{"compound": "ZrSnS3Se", "space_group": "Pmn21", "system": "sheet, 1 layer", "method": "r²SCAN+D3(BJ)", "remark": "doubtful", "VBM depth below vacuum [eV]": 6.65}
{"compound": "CaPdSeO6", "space_group": "P312", "system": "(11-20) surface, 7.5 Å film", "method": "r2SCAN", "VBM depth below vacuum [eV]": 6.53}
{"compound": "strontium zinc phosphide (SrZn₂P₂)", "space_group": "No. 139", "system": "(101) face, 11.2 Å film", "method": "HSE06", "VBM depth below vacuum [eV]": 5.10, "experiment": "SrZn2P2 (P-3m1): ionisation energy = 5 eV (powder, photoelectron yield spectroscopy)"}
{"compound": "Rb2HgO2", "space_group": "I4/mmm", "system": "(110) surface, 8.7 Å film", "method": "r²SCAN+D4", "VBM depth below vacuum [eV]": 4.00}
{"compound": "FrCrSe2", "system": "(11-20) film, about 8 Å thick (on the ordered crystal's own axes), with Cs for the outermost Fr", "method": "HISS", "VBM depth below vacuum [eV]": 4.08}
{"compound": "zirconium platinum selenide (ZrPtSe₄)", "space_group": "No. 12", "system": "isolated sheet, 1 layer", "method": "rev-vdW-DF2", "VBM depth below vacuum [eV]": 5.42}
{"compound": "ordered Sn₀.₅Ge₀.₅ (001) surface", "space_group": "No. 4", "system": "15.1 Å film, hydrogen-capped", "method": "HSE06", "VBM depth below vacuum [eV]": 5.10}
{"compound": "K₆AsBi (112̄0) surface", "space_group": "No. 187", "system": "5.9 Å film", "method": "HSE06", "VBM depth below vacuum [eV]": 2.09}
{"compound": "barium palladium telluride (BaPdTe)", "system": "(110) thin film, about 11 Å thick (on the ordered crystal's own axes), with Sr for the outermost Ba", "method": "HSE06", "VBM depth below vacuum [eV]": 4.01}
{"compound": "BaMg2O3", "space_group": "Immm", "system": "(100) surface, 8.9 Å film", "method": "LDA", "VBM depth below vacuum [eV]": 4.57}
{"compound": "hafnium disulfide (HfS₂)", "system": "isolated sheet", "method": "PBEsol", "VBM depth below vacuum [eV]": 6.29}
{"compound": "ordered MgS₀.₂Se₀.₈ (010) surface", "space_group": "No. 71", "system": "5.4 Å film", "method": "sX-LDA", "VBM depth below vacuum [eV]": 6.06}
{"compound": "InGaNSb", "space_group": "Pmn21", "system": "(100) surface, 11.5 Å film", "method": "r²SCAN+SOC", "VBM depth below vacuum [eV]": 4.67}
{"compound": "Ga2AlAsSe3", "space_group": "Cm", "system": "(010) surface, 9.7 Å film", "method": "PBEsol", "remark": "doubtful: the cell's symmetry or starting geometry may have kept it from a lower structure", "VBM depth below vacuum [eV]": 5.24}
{"compound": "Pb₂CdSTe₂ (101̄0) surface", "space_group": "No. 164", "system": "11.3 Å film", "method": "vdW-DF-cx", "VBM depth below vacuum [eV]": 4.52}
{"compound": "AuCuSeS₃ (001) surface", "space_group": "No. 11", "system": "22.9 Å film", "method": "r²SCAN+rVV10", "VBM depth below vacuum [eV]": 5.18}